Calculated properties

Bi2SbAsSe3Te3, atomically thin sheet by PET-MAD-S 1.6 (machine-learned potential) (remark: doubtful: the cell and its end members may not have kept one structure) => mixing energy relative to isostructural Bi2Sb2Se3Te3 and Bi2As2Se3Te3 sheets -0.793 meV per atom
SnGeSeTe in Pmc21 by rev-vdW-DF2 => length of lattice vector a 4.139 Å, unit-cell edge length b 4.742 Å, c-axis length 11.46 Å, calculated density 5.875 g/cm^3, mean NN distance 2.727 Å, average spacing between adjacent layers 5.729 Å
orthorhombic CrVO4 in Cmcm by GGA-PBE => ΔEf -2.20 eV/atom
CuGaSSe in Cc, (010) surface, 11.5 Å film by GGA-PBE => calculated lowest direct bandgap 1.100 eV; vs measured: bulk CuGaSSe (I-42d): band gap 2.08 eV (experimental value quoted from Samanta)
rock-salt calcium selenide(001) surface in Fm-3m, no. 225, film thickness 14.7 Å by GGA-PBEsol => electron affinity χ 2.78 eV; vs measured: CaSe (Fm-3m): electron affinity 2.32 eV (temperature dependence of conductivity and thermionic emission)
CoNiGeSi in P21/m by DFT-LDA => DOS near EF (about ±0.2 eV) 0.373 states/eV per atom
ordered Mg1.5Zn0.5In in P-62m, no. 189 by PET-MAD-S 1.6 (machine-learned potential) => lowest zone-center optical phonon frequency (negative if imaginary) 70.09 cm^-1
MoW2N3 in R32, no. 155 by revTPSS => DOS near EF (about ±0.4 eV) 0.548 states/eV per atom
calcite-type InBO3 in R-3c, N substituting for O, 16.7% N by r²SCAN (remark: doubtful) => largest atomic spin magnetic moment 0.604 μB
zinc silicon nitride(11-20) surface in R3m, no. 160, film thickness 4.6 Å by PW91 => electron affinity χ 4.41 eV
ZrSSe in R3m, no. 160, atomically thin sheet, 1 ML by PBE+D3(BJ) (remark: doubtful) => VBM depth below vacuum 6.47 eV
zinc-blende gallium nitride in F-43m, no. 216, O_N, sublattice concentration 1/16 by GGA-PBE => length of lattice vector a 4.570 Å, mean distance between the dopant and its 4 nearest neighbours 2.055 Å, relative variation of the volume per atom 1.438 %
tin disulfide, S_Sn^{×} in a sheet, cell size N_atoms = 36 by HSE06@PBE => calculated widest DOS gap near the Fermi level EF 2.093 eV, calculated gap between the highest occupied and lowest unoccupied levels 2.093 eV
IGZO in R3m, no. 160, In_Zn^{×}, cell size N_atoms = 28 by DFT-LDA => calculated widest DOS gap near the Fermi level EF 1.237 eV, calculated gap between the highest occupied and lowest unoccupied levels 0.000 eV; vs measured: undoped InGaZnO4 (R-3m): band gap 3.5 eV (single crystal)
spinel Y2MgS4 by r²SCAN (remark: doubtful: it includes the strain energy of another functional's geometry) => ΔEf -2.20 eV/atom
ScIn2GaO6 in R3, no. 146, Sr_Sc, sublattice concentration 1/4 by GGA-PBE => net spin magnetic moment per cell 0.998 μB, largest atomic spin magnetic moment 0.080 μB